First-principles data

Formula; Space group; System; Method; Remark; Theoretical bandgap energy [eV]; experiment
zinc-blende InP; F4̄3m, no. 216; biaxially strained by -1.2% in the (001) plane; PBE; -; 0.68; unstrained InP (F-43m): band gap 1.35 eV (300 K)
Nb₆AlAs; Pm3̄, no. 200; -; PBEsol; -; 0.00; -
Fe₄RhCo₃; P4/mmm, no. 123; biaxially strained by -1.2% in the (001) plane; PBEsol; -; 0.00; -
MnAs₂O₆; P3̄1m, no. 162; -2.4% [112̄0] uniaxial strain; PBE+U; -; 1.66; -
VWSe4; -; sheet; vdW-DF-cx; -; 0.00; -
MnFePt2; I-4m2; -1% uniaxial strain along [001]; LDA (VWN); -; 0.00; -
HfWCN; R3m, no. 160; at a pressure of 5 GPa; PBE; -; 0.00; -
ScAlO₃; Cm, no. 8; -; mBJ; -; 5.63; -
Mg₂CdHg₃O₆; R3, no. 146; biaxially strained by -1% in the (0001) plane; HSE06+D3(BJ); -; 0.76; -
Ta2WMoS8; Pmm2; -1% biaxial strain in the (010) plane; LDA; -; 0.00; -
TiCrC₂; P4/mmm, no. 123; -; PBE; doubtful; 0.00; -
AgTl₄; Im3̄m, no. 229; at a pressure of 2 GPa; PBE; -; 0.00; -
AlB₃N₄; Pmm2, no. 25; at a pressure of 1 GPa; LDA; -; 2.07; -
In₅N₂P₃; Imm2, no. 44; -; SCAN; -; 0.00; -
2H-WS2; P63/mmc; -; GFN1-xTB (tight binding); -; 1.85; band gap 1.35 eV (2H)
HfSSe; P3m1, no. 156; biaxially strained by +1% in the (0001) plane; LDA; -; 0.57; -
IrNiCuAl; P4mm, no. 99; -; PBEsol; -; 0.00; -
NaLaSn₂O₆; P4/mmm, no. 123; at a pressure of 12 GPa; revPBE+U; -; 2.09; -
TaNbSe2S2I4; -; sheet, +3% uniaxial strain in its plane, at right angles to a shortest lattice vector; HSE06@PBE; -; 2.19; -
SnSi5C6; P3m1; -; HSE03; -; 1.32; -
MnSi; P2₁3, no. 198; in the RhSi lattice; PBE; -; 0.00; unstrained MnSi (P213): band gap 0 eV (a metal, no gap)
In₂O₃; Pbcn, no. 60; -; vdW-DF-cx; -; 0.63; In2O3 (bixbyite): optical gap 3.7 eV (onset of strong direct absorption, not the fundamental gap, optical absorption)
phenacite-type Ge₃N₄; -; -; r2SCAN; -; 2.61; -
alpha-CsPbI₃; -; -; GW (G0W0 from PBE); -; 1.90; -